DFT results

Crystal, Symmetry, System, Method, Remark, Result, experiment
Zr₄InSnN₂, P6̄m2, -, WC, -, volume 17.1 Å³ per atom, -
La₄Lu₂O₉, P3̄m1, -, r2SCAN+D3(BJ)-ATM, -, volume 15.1 Å³ per atom, -
wurtzite CdSe, -, +1.12% shear deformation between [11̄00] and [0001], mBEEF, -, energy relative to the unstrained cell 0.185 meV/atom; shear stress 0.161 GPa, -
Al₄N₃P, I4̄2m, -, HSE06, -, calculated band gap 1.91 eV, -
Sr₂Zn₂In₂Al₃Ga, C2, -, HSE06, -, formation energy -0.31 eV per atom, -
chalcopyrite CuAlS₂, -, 8 GPa, PBEsol+D3, -, calculated smallest direct gap 1.808 eV, "CuAlS2 (chalcopyrite, I-42d) at ambient pressure: band gap 3.5 eV (direct)"
Cu₂Te₂S, C2/m, -, PBEsol, -, bulk modulus 70 GPa, -
Ca₂Zn₄B₄ON, Cmmm, -, r2SCAN, -, density of states within about 0.4 eV of the Fermi level 0.218 states/eV per atom, -
SnTiO₃, P2₁/m, -, mBJ, -, hole mass (harmonic mean over directions) 1.170 m_e, -
RuCoNiAl3, P4mm, +2% biaxial strain in the (110) plane, HSE03, -, volume 12.5 Å³ per atom, -
Ba₂MnTeO₆, Fm3̄m, ε_biax = -1.5% in the (001) plane, MACE-MPA-0 (machine-learned potential), not the ground state, volume 14.3 Å³ per atom, unstrained Ba2MnTeO6 (Fm-3m): volume 13.91 Å³/atom (diffraction)
Hf₅Pt₃, P4̄m2, uniaxial strain ∥ [001]: +3%, r2SCAN, without LO-TO splitting, highest zone-center phonon frequency 233 cm⁻¹, -